r2SCAN, from the Fermi surface gives trigonal TlHf₃S₆ (P3̄m1) a mean plasma frequency of 2.37 eV.
r2SCAN, from the Fermi surface predicts that tetragonal ZrPd₆Zn (P4/mmm) has a mean plasma frequency of 3.94 eV.
r2SCAN, from the Fermi surface gives tetragonal Tc₂Si (I4/mmm) a mean plasma frequency of 6.18 eV.
r2SCAN+rVV10, from the Fermi surface gives ZrNb2H6 (Immm) a mean plasma frequency of 4.10 eV.
r2SCAN, from the Fermi surface predicts that cubic NaO (sodium peroxide) (Pm3̄m) has a mean plasma frequency of 4.82 eV.
r2SCAN, from the Fermi surface predicts that CuTlAs (P4/nmm) has a mean plasma frequency of 4.76 eV.
r2SCAN, from the Fermi surface gives ScHf3 (P63/mmc) a mean plasma frequency of 3.16 eV.
r2SCAN, from the Fermi surface predicts that hexagonal KTa₃S₆ (P6̄2m) has a mean plasma frequency of 2.49 eV.
Experiment gives PtSi (Pnma) a plasma energy of 3.69 eV (film, IR ellipsometry). r2SCAN, from the Fermi surface gives orthorhombic platinum silicide a mean plasma frequency of 4.85 eV.
r2SCAN, from the Fermi surface predicts that tetragonal YIr₂B₂C (I4/mmm) has a mean plasma frequency of 5.16 eV.
r2SCAN, from the Fermi surface predicts that tetragonal Pd₄Cu (I4/m) has a mean plasma frequency of 4.50 eV.
Experiment gives TaS2 (P63/mmc) a plasma energy of 2.98 eV (single crystal, in the basal plane, in-plane reflectivity). r2SCAN+rVV10, from the Fermi surface predicts that 3R-tantalum disulfide has a mean plasma frequency of 2.30 eV.